How well do first-principles methods describe La3Co4Sn13 (Pm-3n)?

Band gap. In the lab it is 0 eV (cP40 (Pr3Rh4Sn13 type), a metal, no gap). Calculations give 0.00 eV with r2SCAN meta-GGA.

Debye temperature. Measurements give 220 K (polycrystal, calorimetric, T³ term of low-temperature specific heat) and 268 K (cubic skutterudite-related (Remeika phase), ceramic, calorimetric, specific heat). Calculations give 287 K with r2SCAN meta-GGA.

Lattice constant a. Measurements give 9.636 Å (300 K, powder XRD) and 9.637 Å (295 K, powder X-ray diffraction). Calculations give 9.548 Å with DFT (PBEsol).

Volume. In the lab it is 22.42 Å³/atom (diffraction). Calculations give 22.4 Å³/atom with r2SCAN meta-GGA.